{"formula": "rhombohedral PdCu", "sg": "#166", "case": "at the lattice parameters of PdAg", "xc": "DFT-PBEsol", "room-temperature resistivity [micro-ohm cm]": 5, "experiment": "unstrained PdCu (Pm-3m): resistivity 5.48 μΩ cm (polycrystal, 295 K, resistometry)"}
{"formula": "orthorhombic MnIr2", "sg": "#65", "case": "+1.2% uniaxial strain parallel to [010]", "xc": "hybrid DFT (HSE06)", "calculated band gap [eV]": 0.0}
{"formula": "Sn4GeSe6", "sg": "C2/m", "xc": "AM05", "remark": "doubtful: it includes the strain energy of another functional's geometry", "ΔEf [eV per atom]": -0.4}
{"formula": "monoclinic Ir4Ga4AlB", "sg": "#12", "xc": "BEEF-vdW", "average DOS within approximately ±0.2 eV of the Fermi level [states/eV per atom]": 0.303}
{"formula": "tetragonal yttrium dicarbide", "case": "+2% uniaxial strain parallel to [110]", "xc": "N12", "cell volume per atom [Å^3/atom]": 14, "experiment": "unstrained YC2 (I4/mmm): volume 13.95 Å³/atom (diffraction)"}
{"formula": "rhombohedral ordered PbS0.2Se0.8", "sg": "#160", "case": "at the lattice parameters of Hg5SSe4", "xc": "DFT (r2SCAN)", "remark": "without LO-TO splitting", "highest-frequency Γ mode without LO–TO splitting [1/cm]": 244}
{"formula": "tetragonal Lu2PdAg", "sg": "#123", "case": "at the lattice parameters of Y2PdAg", "xc": "PET-OMat-S (machine-learned potential)", "lowest zone-centre optic mode frequency (negative when imaginary) [1/cm]": 59.26}
{"formula": "Ag2Al2TeSe3", "sg": "C2", "xc": "DFT-PBEsol", "ΔEf [eV per atom]": -0.5}
{"formula": "alpha-magnesium sesquicarbide", "case": "-3.6% biaxial strain in (001), no Poisson relaxation", "xc": "DFT (r2SCAN)", "elastic strain energy [meV/atom]": 27.37, "average in-plane stress (tensile positive) [GPa]": -10.37}
{"formula": "tetragonal RbMgSb", "sg": "#129", "xc": "PET-MAD-S 1.6 (machine-learned potential)", "remark": "without LO-TO splitting", "highest-frequency Γ mode without LO–TO splitting [1/cm]": 257}
{"formula": "monoclinic NbZn", "sg": "#11", "xc": "DFT-PBEsol", "remark": "doubtful", "average Fermi velocity [10⁵ m/s]": 3.239}
{"formula": "monoclinic Mg6NbV2Pb3", "sg": "#12", "case": "at the lattice parameters of Mg6Ti2NbPb3", "xc": "optB86b-vdW", "magnetic moment [Bohr magnetons per atom]": 0.4}
{"formula": "TaSi4C3Ge2", "sg": "Cm", "xc": "DFT-PBEsol", "average DOS within approximately ±0.2 eV of the Fermi level [states/eV per atom]": 0.311}
{"formula": "monoclinic Li3H3ICl2Br3", "sg": "#8", "xc": "PBEsol+SOC", "calculated band gap [eV]": 4.2}
{"formula": "antiperovskite Sr3SnO", "sg": "Pm-3m", "case": "-1.2% biaxial strain in the (001) plane", "xc": "DFT-PBEsol", "remark": "without LO-TO splitting", "highest-frequency Γ mode without LO–TO splitting [1/cm]": 267}
{"formula": "Sr2CAs2ClBr", "sg": "Cm", "case": "-0.5% uniaxial strain along [010]", "xc": "hybrid DFT (HSE06)", "cell volume per atom [Å^3/atom]": 30}